DFT results

We ran HSEsol on LaVO4 in P21/c and found that its volume is 13.5 Å³/atom. Measurements on it find a volume of 13.90 Å³/atom (293 K, diffraction).
We ran r²SCAN on Pb2VO2(SeO3)2Cl in P21 and found that its volume is 15.9 Å³/atom. Measurements on it find a volume of 15.75 Å³/atom (293 K, diffraction).
When rhombohedral silver orthoperiodate (Ag5IO6) in R-3c, No. 167 is calculated with rev-vdW-DF2, the volume is 13.8 Å³/atom. Experimentally, Ag5IO6 (R-3c) has a volume of 13.63 Å³/atom (diffraction).
When hexagonal tungsten tetraboride (WB4) in P6_3/mmc, No. 194 is calculated with BEEF-vdW, the volume is 8.3 Å³/atom.
When ferroelectric LiTaO3 in R3c is calculated with PBE, the volume is 10.8 Å³/atom. As measured, LiTaO3 (R3c) has a volume of 10.57 Å³/atom (293 K, diffraction).
We ran r²SCAN on PtHg in P4/mmm and found that its volume is 17.6 Å³/atom. When PtHg (P4/mmm) is measured, the volume is 16.88 Å³/atom (diffraction).
We ran rVV10 on cubic vanadium monoxide and found that its volume is 9.8 Å³/atom. As measured, it has a volume of 8.74 Å³/atom (diffraction).
We ran PBE on Heusler Rh2MnGe in Fm-3m, No. 225 and found that its volume is 13.9 Å³/atom.
When hexagonal La5Ge3 in P6_3/mcm, No. 193 is calculated with PBEsol, the volume is 29.1 Å³/atom.
When rock-salt LaSb in Fm-3m is calculated with HSE06, the volume is 34.9 Å³/atom. Measurements on it find a volume of 34.35 Å³/atom (diffraction).
When eulytite (bismuth orthosilicate) is calculated with BLYP, the volume is 15.7 Å³/atom. Experimentally, Bi4Si3O12 (I-43d) has a volume of 14.28 Å³/atom (diffraction).
We ran r²SCAN on monoclinic europium oxysulfate (Eu2O2(SO4)) in C2/c, No. 15 and found that its volume is 12.4 Å³/atom. Experimentally, Eu2O2(SO4) (C2/c) has a volume of 12.36 Å³/atom (diffraction).
We ran rev-vdW-DF2 on rutile zinc difluoride in P4_2/mnm, No. 136 and found that its volume is 11.9 Å³/atom. Experimentally, ZnF2 (P42/mnm) has a volume of 11.56 Å³/atom (293 K, diffraction).
We ran LDA on indium(III) nitride (InN) and found that its volume is 15.1 Å³/atom. Experimentally, it has a volume of 15.39 Å³/atom (diffraction).
We ran r²SCAN on half-Heusler hafnium nickel tin and found that its volume is 18.6 Å³/atom. When HfNiSn (F-43m) is measured, the volume is 18.77 Å³/atom (diffraction).
We ran HSEsol on hexagonal TaMn2 in P6_3/mmc, No. 194 and found that its volume is 15.3 Å³/atom. In the lab, TaMn2 (P63/mmc) shows a volume of 13.26 Å³/atom (diffraction).
When ruthenium metal (Ru) is calculated with revTPSS, the volume is 13.4 Å³/atom. Experimentally, it has a volume of 13.57 Å³/atom (diffraction).
When monoclinic CsSbSe2 in P2_1/c, No. 14 is calculated with HSE06, the volume is 37.5 Å³/atom. Measurements on CsSbSe2 (P21/c) find a volume of 35.65 Å³/atom (diffraction).
We ran PBE+U on monoclinic Sr2CaWO6 and found that its volume is 14.2 Å³/atom. As measured, it has a volume of 13.84 Å³/atom (293 K, diffraction).
When lawsonite (CaAl2Si2O7(OH)2·H2O) in Cmcm, No. 63 is calculated with LDA, the volume is 8.6 Å³/atom. As measured, it has a volume of 8.89 Å³/atom (296 K, diffraction).
When tetragonal K2ZnSn2Se6 in P4/ncc, No. 130 is calculated with MS2, the volume is 30.6 Å³/atom. As measured, it has a volume of 29.55 Å³/atom (293 K, diffraction).
When pyrite cobalt disulfide is calculated with BEEF-vdW, the volume is 14.3 Å³/atom. As measured, CoS2 (Pa-3) has a volume of 14.16 Å³/atom (295 K, diffraction).
We ran PBEsol on NaYbP2S6 in P-1 and found that its volume is 21.7 Å³/atom.
When half-Heusler HfPdSn is calculated with LDA, the volume is 20.1 Å³/atom. Experimentally, it has a volume of 20.83 Å³/atom (diffraction).
We ran vdW-DF-cx on orthorhombic barium zinc fluoride (BaZnF4) in Cmc2_1, No. 36 and found that its volume is 14.8 Å³/atom. In experiments on BaZnF4 (Cmc21), the volume is 14.93 Å³/atom (290 K, diffraction).
We ran LDA on tetragonal pentamolybdenum trisilicide in I4/mcm, No. 140 and found that its volume is 13.8 Å³/atom. As measured, Mo5Si3 (I4/mcm) has a volume of 14.17 Å³/atom (diffraction).
When monoclinic KEuGeS4 in P2_1, No. 4 is calculated with RPBE, the volume is 29.5 Å³/atom. When KEuGeS4 (P21) is measured, the volume is 25.33 Å³/atom (167 K, diffraction).
We ran vdW-DF3-opt2 on cubic silver(I) molybdate and found that its volume is 14.3 Å³/atom. Measurements on it find a volume of 14.45 Å³/atom (298 K, diffraction).
When cubic Ru3Sn7 in Im-3m, No. 229 is calculated with AM05, the volume is 20.3 Å³/atom. Experimentally, Ru3Sn7 (Im-3m) has a volume of 20.46 Å³/atom (293 K, diffraction).
We ran revTPSS on cubic triiron aluminide (Fe3Al) in Fm-3m, No. 225 and found that its volume is 11.4 Å³/atom.
When cubic uranium mononitride is calculated with r2SCAN+rVV10, the volume is 14.6 Å³/atom. Experiment gives UN (Fm-3m) a volume of 14.62 Å³/atom (diffraction).
When CeRu4Sb12 in Im-3 is calculated with rVV10, the volume is 25.1 Å³/atom.